Simulation summary

Zn2MgCd3S4Se2 in P3m1 / DFT (PBE) / unit-cell edge length a 4.115 angstrom / c 20.26 angstrom
FeLiSSe in P3m1 / DFT (LDA) / unit-cell edge length a 3.504 angstrom / c 6.422 angstrom / ρ 4.227 g/cm³ / ⟨d_NN⟩ 2.184 angstrom / mean bond length at the Se site for 4-fold coordination 2.383 angstrom
ordered Si1.5Ge1.5N4 in Pm, substitutional aluminum on the germanium site (site 1 of 3), on 1 of 6 sublattice sites / DFT (PBEsol) / unit-cell edge length a 7.845 angstrom / cell parameter along the b axis 2.990 angstrom / c 7.847 angstrom / mean dopant-site bond length (CN = 4) 1.828 angstrom / relative change in mean atomic volume 0.324 %
sodium indium oxide (NaInO2) in R-3m / DFT (PBEsol) / unit-cell edge length a 3.245 angstrom / c 16.39 angstrom [experimental value: a = 3.235 Å (rhombohedral delafossite, hexagonal setting)]